We ran DFT-r2SCAN on TlCsCl$_3$ (Fm-3m, #225) and found that its calculated band-gap energy is 1.2 eV. Measurements on TlCsCl3 (perovskite) find an optical gap of 2.5 eV (approximate).
We ran HSE06@PBE on trigonal Se (+3% uniaxial strain along [11-20]) and found that its calculated band-gap energy is 1.1 eV. As measured, unstrained Se (P3121) has a band gap of 1.8 eV (298 K).
We ran DFT-PBE on cubic perovskite ZrCaO$_3$ (at 1.5 GPa) and found that its calculated band-gap energy is 3.4 eV.
We ran GFN1-xTB (tight binding) on Mo$_3$WS$_4$Se$_4$ (Cm, #8) (+3% uniaxial strain along [001]) and found that its calculated band-gap energy is 1.2 eV.
When TaYO$_4$ (P-4m2, #115) (at 6 GPa) is calculated with HSE06@PBE, the calculated band-gap energy is 4.4 eV. In experiments on TaYO4 (P2/c) at ambient pressure, the band gap is 5.1 eV (powder, absorption edge and luminescence excitation).
When Mg$_4$PbSeTe$_4$ (R3m, #160) is calculated with DFT-r2SCAN, the calculated band-gap energy is 1.6 eV.
When Hg$_7$MgO$_8$ (P3m1, #156) is calculated with DFT-PBE, the calculated band-gap energy is 0.0 eV.
We ran LAK on W2GeSiO8 (C2/m) and found that its calculated band-gap energy is 0.0 eV.
When TaPtS4 (P2/m) is calculated with DFT-PBEsol, the calculated band-gap energy is 0.0 eV.
When Ga3PSb2 (Imm2) is calculated with PBE0, the calculated band-gap energy is 1.7 eV.
When cubic Cs$_3$Sb is calculated with GW (G0W0@PBEsol), the calculated band-gap energy is 1.3 eV. When Cs3Sb (Fm-3m) is measured, the band gap is 1.6 eV (DO3).
When CaAgAs (P63/mmc) (on the lattice of SrAgAs) is calculated with DFT (LDA), the calculated band-gap energy is 0.0 eV.
When Cd3HgZn2Se6 (Cm) is calculated with DFT-PBE, the calculated band-gap energy is 0.3 eV.
We ran DFT (LDA) on HfCuN$_2$ (P3m1, #156) (-4.5% uniaxial strain along [0001]) and found that its calculated band-gap energy is 0.0 eV.
When wurtzite BP is calculated with DFT-r2SCAN, the calculated band-gap energy is 1.3 eV. When BP (adamantine, F-43m) is measured, the band gap is 2.0 eV (300 K).
We ran r2SCAN+rVV10 on AlRuLa$_2$O$_6$ (P4/mmm, #123) (at 4.5 GPa) and found that its calculated band-gap energy is 0.0 eV.
We ran DFT-PBE on GaN (-1.5% biaxial strain in the (11-20) plane) and found that its calculated band-gap energy is 1.8 eV. When unstrained GaN (P63mc) is measured, the band gap is 3.34 eV.
We ran DFT (LDA) on Al$_3$Ga$_3$Ni$_2$Pt$_2$ (Pm, #6) (-1.5% biaxial strain in the (001) plane) and found that its calculated band-gap energy is 0.0 eV.
We ran HSEsol on ordered Ba₀.₅Ca₀.₅HfO₃ (P4/mmm, #123) and found that its calculated band-gap energy is 5.2 eV.
We ran HSE06@PBE on Sn$_3$GeSi$_2$N$_8$ (Pm, #6) (+2% uniaxial strain along [001], other dimensions held) and found that its calculated band-gap energy is 2.1 eV.
We ran HSE06@PBE on HfGePbO$_6$ (P2, #3) and found that its calculated band-gap energy is 3.8 eV.
When GaRbSiO$_4$ (P6$_3$, #173) is calculated with DFT (LDA), the calculated band-gap energy is 3.6 eV.
When SbGaN$_2$ (P3m1, #156) is calculated with DFT-PBE, the calculated band-gap energy is 0.2 eV.
We ran RPBE on Ga$_2$AlInN$_3$P (Pm, #6) (-3% biaxial strain in the (001) plane) and found that its calculated band-gap energy is 0.0 eV.
We ran HSE06@PBE on Al$_2$S$_3$ (R-3c, #167) (+3% biaxial strain in the (0001) plane) (remark: doubtful: the step to a band edge, which was taken from another method's bands, may not hold here) and found that its calculated band-gap energy is 3.4 eV. As measured, unstrained Al2S3 (α, P61) has a band gap of 4.1 eV (300 K).
When orthorhombic Ca2Si (Pnma) is calculated with GW (G0W0@PBE), the calculated band-gap energy is 0.6 eV. As measured, it has a band gap of 0.9 eV (298 K).
We ran DFT-HSE06 on BaSrTiZrO6 (F-43m) and found that its calculated band-gap energy is 3.9 eV.
When NbTaLi$_2$O$_6$ (R3, #146) (+3% uniaxial strain along [1-100]) is calculated with HSE06@PBE, the calculated band-gap energy is 5.3 eV.
We ran TPSS on PtPdSi$_2$ (P2$_1$/m, #11) and found that its calculated band-gap energy is 0.0 eV.
We ran DFT-r2SCAN on Ru3Ir (P-3m1) and found that its calculated band-gap energy is 0.0 eV.
When MoWO$_6$ (P2$_1$, #4) (+1.12% shear strain between [100] and [010]) is calculated with HSE06@PBE, the calculated band-gap energy is 2.9 eV.
We ran WC on CdHgSTe (P4/mmm) and found that its calculated band-gap energy is 0.0 eV.